First-principles data

At the PBE0 level, Zn$_{3}$SeTe$_{2}$ (space group C222, no. 21) ((001) biaxial strain, ε = -0.75%) shows a theoretical smallest direct gap of 1.985 eV.
At the GW (G0W0@r2SCAN) level, Cs$_{4}$KCuO$_{2}$Te (space group P4/mmm, no. 123) (constrained to the Cs$_{4}$KCuO$_{2}$Se lattice) shows a theoretical band gap of 1.8 eV.
At the MACE-MPA-0 (machine-learned potential) level, HfZrOsCo (space group F-43m) shows a formation energy of -0.5 eV per atom.
According to PET-OMAD-S+D3(BJ) (machine-learned potential), SiF$_{4}$ (space group C2/c, no. 15) (remark: doubtful: it relaxed to a cell whose proportions differ from the given one's by over 8%) has a volume of 15 Å³ per atom. In the lab, SiF4 (I-43m) shows a volume of 15.83 Å³/atom (diffraction).